| Crystal | Symmetry | System | Functional | Remark | Result | expt. |
|---|---|---|---|---|---|---|
| 4H-carborundum | - | - | SevenNet-l3i5+D3(BJ) (machine-learned potential) | - | volume 10.3 A^3/atom | SiC (R3m): volume 10.33 Å³/atom (diffraction) |
| Li₂CdZnF₆ | R3 | -0.5% biaxial strain in the (11-20) plane | HSE06@PBE | - | computed minimum direct band gap 6.303 eV | - |
| YTiO₃ | Pm3̄m | - | PBE | - | ΔEf -2.94 eV per atom | - |
| PbHgS₂ | P4̄m2 | - | GW (G0W0 from PBE) | - | computed minimum direct band gap 1.514 eV | - |
| ZrSiC₂ | R3m | at 5 GPa | LAK | - | computed bandgap energy 1.02 eV | - |
| PbFI | P4/nmm | - | PBEsol | without LO-TO splitting | highest phonon wavenumber at q = 0 (without LO–TO splitting) 267 cm^-1 | - |
| Mo₄SeTe₇ | Pm | -1.6% biaxial strain in the (001) plane | rev-vdW-DF2 | - | lattice constant a 5.971 angstrom; b lattice parameter 3.448 angstrom; c-axis lattice parameter 14.10 angstrom; crystal density 7.756 g/cm^3; mean distance to the closest neighbouring atom 2.675 angstrom; smallest first-neighbour distance of selenium 2.545 angstrom | - |
| Li₃Cd | Fm3̄m | - | revPBE | - | DOS near EF (about ±0.2 eV) 0.476 states/eV per atom; average vF 7.585 10⁵ m/s; isotropic shear modulus μ (Hill approximation) 8.13 GPa; E_Hill 21.64 GPa; elastic tensor component C11 23.92 GPa; elastic tensor component C12 20.01 GPa | - |
| Ti₂VMn₂Zn₃ | Amm2 | +2% biaxial strain in the (001) plane | revPBE | doubtful | magnetic moment 0.46 μ_B/atom | - |
| SrCdNi₄O₈ | Imm2 | - | r2SCAN | - | maximum local spin moment 1.730 μB | - |
| Mg₃ZnO₄ | R3̄m | - | r2SCAN | - | computed minimum direct band gap 4.143 eV | - |
| CaPd₅ | P6/mmm | -1.6% biaxial strain in the (0001) plane | PBEsol | - | DOS near EF (about ±0.2 eV) 0.841 states/eV per atom; strain energy 6.741 meV/atom; mean in-plane normal stress in the tension-positive convention -4.047 GPa | - |
| Au₄Co₅Sn₃ | P3m1 | - | PBEsol | - | crystal density 12.84 g/cm^3; mean distance to the closest neighbouring atom 2.535 angstrom; lattice constant a 4.286 angstrom; c-axis lattice parameter 11.70 angstrom; ⟨d⟩ from the Co site to its 14 NNs 2.943 angstrom | - |
| SrAu2 | P6/mmm | - | PBE+D3(BJ) | - | elastic tensor component C13 34.38 GPa; elastic tensor component C33 53.95 GPa; elastic tensor component C44 24.41 GPa; ν_VRH 0.343; isotropic aggregate VP 2.833 km s⁻¹; isotropic aggregate VS 1.386 km s⁻¹ | - |
| In₅GaP₆ | P31m | - | r2SCAN | - | isotropic aggregate VS 2.815 km s⁻¹; elastic Debye temperature θD 320.4 K | - |
| ZrTiN2 | P4/mmm | +2.4% biaxial strain in the (001) plane | PBE | - | computed bandgap energy 0.00 eV | - |